Computed values

Formula	Space group	Case	Theory	Remark	V/N [A^3/atom]	experimental value
LaRbS2	#166	+2% (0001) biaxial strain	PET-OMat-S (machine-learned potential)	-	31.9	unstrained LaRbS2 (R-3m): volume = 30.54 Å³/atom (293 K, diffraction)
YSn<sub>3</sub>	Pm-3m	-	PET-MAD-S 1.6 (machine-learned potential)	-	25.9	-
Li<sub>2</sub>NiAlO<sub>4</sub>	C2/m	biaxially strained by +1.5% in the (001) plane	PET-OMat-S (machine-learned potential)	-	8.6	-
CsCl-type HgTe	-	-	PW91	-	27.6	HgTe (F-43m): volume = 33.85 Å³/atom (diffraction)
W<sub>4</sub>Mo	C2/m	biaxially strained by +2.4% in the (100) plane	BLYP	-	17.1	-
Zn2NF	R3m	-	PBEsol	-	13.3	-
BN	Fmm2	-	LDA	-	8.8	BN (F-43m): volume = 5.91 Å³/atom (diffraction)
TaNbO<sub>5</sub>	P2/m	-	MACE-MPA-0 (machine-learned potential)	doubtful: it relaxed to a cell whose proportions differ from the given one's by over 8%	17.5	-
GaAl<sub>4</sub>As<sub>5</sub>	R3m	-	GFN1-xTB (tight binding)	-	22.1	-
CoAl4	I4/m	-	EAM (force field)	-	15.5	-
Ba2ZrTiO6	P4/mmm	+3% biaxial strain in the (001) plane	PET-OMAD-S+D3(BJ) (machine-learned potential)	-	14.0	-
Pb4SSe3	P4/mmm	-4.5% uniaxial strain along [001]	PBE	-	28.1	-
1T-TiSe<sub>2</sub>	P-3m1	biaxially strained by -1.2% in the (0001) plane	r2SCAN+rVV10	-	21.7	unstrained TiSe2 (P-3m1): volume = 21.80 Å³/atom (diffraction)
Ba<sub>3</sub>CoIrO<sub>6</sub>	C2/c	-	PBE+U	-	15.7	-
Nb<sub>2</sub>O<sub>5</sub>	Cm	-	r2SCAN+rVV10	-	12.7	Nb2O5 (C2/c): volume = 11.91 Å³/atom (diffraction)
AlInN2	P-4m2	-	SCAN	-	12.7	-